First-principles data

crystal; symmetry; case; theory; volume [Å³/atom]; measured
rutile TaO2; P42/mnm; -; PBE; 12.0; TaO2 (I41/a): volume 11.31 Å³/atom (diffraction)
Sc3InAlN5; Cm, monoclinic; under biaxial strain of +2.4% in the (100) plane; r2SCAN; 11.5; -